According to PET-OMat-S (machine-learned potential), PdNi3Pt2Si2 (space group Pm) has an incompressibility of 193 GPa.
According to DFT (PBEsol), scheelite zirconium orthogermanate has a calculated minimum direct band gap of 4.012 eV.
According to DFT (PBEsol), Sr2RuNbO6 (space group I4/m) (+0.75% biaxial strain in the (001) plane) has an average volume per atom of 12.5 A^3/atom.
At the DFT (PBEsol) level, Ru2AlO4 (ruthenium aluminum oxide) (space group Fd-3m) shows a crystal density of 6.728 g cm⁻³, a ⟨dNN⟩ of 1.876 angstrom, an a-axis lattice constant of 8.334 angstrom and an average distance from the Ru site to its 6 nearest neighbors of 2.092 angstrom.
At the DFT (PBEsol) level, GaAlAs2 (space group P3m1) shows a calculated minimum direct band gap of 0.698 eV.
At the DFT (r2SCAN) level, Ga2AlN3 (gallium aluminum nitride) (space group P3m1) (+3% biaxial strain in (0001), no Poisson relaxation) shows a calculated minimum direct band gap of 2.481 eV. As measured, Ga2AlN3 (alloy, P63mc) has a band gap of 4.09 eV (film, photoluminescence peak).
According to hybrid DFT (HSE06), VSnHfSe6 (vanadium tin hafnium selenide) (space group P3m1) has a magnetic moment of 0.11 μB per atom.
According to DFT (LDA), Mo3ZrN2 (molybdenum zirconium nitride) (space group Amm2) (at 15 GPa) has an average volume per atom of 12.2 A^3/atom.
At the DFT (PBEsol) level, Li2Sr2CTe (space group Pmn21) shows an average volume per atom of 21.8 A^3/atom.
According to rev-vdW-DF2, Sn3CdO4 (tin cadmium oxide) (space group Cm) has a crystal density of 6.692 g cm⁻³, a ⟨dNN⟩ of 2.159 angstrom, an a-axis lattice constant of 5.150 angstrom, a lattice constant b of 4.569 angstrom, a unit cell dimension c of 11.40 angstrom and a conventional-cell β of 99.88 °.
At the PW91 level, SrMgS2 (space group R-3m) shows an E_f of -1.78 eV atom⁻¹.
According to DFT (PBEsol), CuNi2O3 (space group C2/m) (-1.6% uniaxial strain along [001]) has a degree of spin polarisation around EF of -9.39 %, a maximum local spin moment of 1.211 μ_B, a strain energy of 1.149 meV/atom and a longitudinal stress in uniaxial tension (+) or compression (−) of -2.265 GPa.
According to vdW-DF-C09, CoNiCu2 intermetallic (space group P4mm) has a DOS near EF (about ±0.2 eV) of 0.721 states/eV per atom, a degree of spin polarisation around EF of -52.67 % and a maximum local spin moment of 1.518 μ_B.
At the optB88-vdW level, InPO3 (space group R3m) shows a reciprocal of the direction-averaged inverse hole effective mass of 0.763 m0.
At the DFT (PBEsol) level, RbMgNdHg (space group F-43m) (remark: not the ground state; doubtful: the cells may be in different spin or electronic states, so their differences needn't come from the stated change) shows a magnetic moment of 1.02 μB per atom.
At the DFT (r2SCAN) level, L21 Ni2MnGa shows a DOS near EF (about ±0.2 eV) of 0.710 states/eV per atom, a ⟨vF⟩ of 4.116 10⁵ m/s, a degree of spin polarisation around EF of -50.66 % and a maximum local spin moment of 3.659 μ_B. When Ni2MnGa (Fm-3m) is measured, the ordered moment is 3.84 μB (L2_1 austenite, for Mn, neutron diffraction).
At the optB88-vdW level, VTa2NbO8 (vanadium tantalum niobium oxide) (space group Imm2) shows a DOS near EF (about ±0.4 eV) of 0.398 states/eV per atom, a degree of spin polarisation around EF of 27.69 % and a maximum local spin moment of 1.987 μ_B.
At the rVV10 level, Al2NP (space group P-3m1) shows a softest optical mode frequency at q = 0 (negative if unstable) of 126.4 cm^-1.
According to DFT (PBEsol), Fe3Co2Pt intermetallic (space group P4/mmm) has a magnetic moment of 1.98 μB per atom.
At the PBE+D3(BJ) level, ReWS3Se (space group P3m1) shows a total density of states (TDOS) at EF of 0.336 states/eV per atom and a maximum local spin moment of 0.360 μ_B.
According to PET-OMat-S (machine-learned potential), Mg4CdZnO6 (magnesium cadmium zinc oxide) (space group P-3m1) has an incompressibility of 144 GPa.
At the revPBE level, Cd2BiTaO6 (cadmium bismuth tantalum oxide) (space group R-3) (remark: doubtful: it includes the strain energy of another functional's geometry) shows an E_f of -1.55 eV atom⁻¹.
According to SevenNet-l3i5 (machine-learned potential), barium metastannate (space group R-3c) has an energy relative to the Imma phase of 0.00 meV/atom.
According to DFT (PBE), Cd4ZnTe5 (space group Imm2) (-2% biaxial strain in the (001) plane) has a strain energy of 3.978 meV/atom and a mean biaxial stress (tension positive) of -0.896 GPa.